Computed values

## tetragonal PbTiO3 in P4mm, -0.75% uniaxial strain along [110]
HSE06 results
computed direct band gap: 3.978 eV

## SrCaO2 in P4/mmm, external pressure of 8 GPa
DSH results
computed direct band gap: 6.408 eV

## SnGeSi6 in P3m1
MS1 results
computed direct band gap: 0.540 eV

## Rb2AuCuSe2 in C2/m
HSE06 results
computed direct band gap: 2.422 eV

## GaBNP in P3m1, -3% biaxial strain in the (10-10) plane
PBEsol results
computed direct band gap: 0.427 eV

## alpha-silicon nitride in P31c, under +2.25% shear between [0001] and [11-20]
CAM-B3LYP results
computed direct band gap: 9.525 eV
experiment: unstrained Si3N4 (P31c): optical gap 5.6 eV (powder, diffuse reflectance edge)

## Sc2In2YN5 in C2/m
HSE06 results
computed direct band gap: 2.588 eV

## beryllium oxide in Pm-3n
HSE06 results
computed direct band gap: 7.015 eV
experiment: BeO (P63mc): band gap 10.6 eV

## Zn3Cd3Se2Te4 in P3m1
DD-RSH-CAM results
computed direct band gap: 1.162 eV

## LiAlS2 in P-4m2
B3LYP results
computed direct band gap: 4.906 eV

## Mg4S2SeTe in P4mm
AM05 results
computed direct band gap: 1.664 eV

## AlHfTaO6 in P42nm
TM results
computed direct band gap: 2.893 eV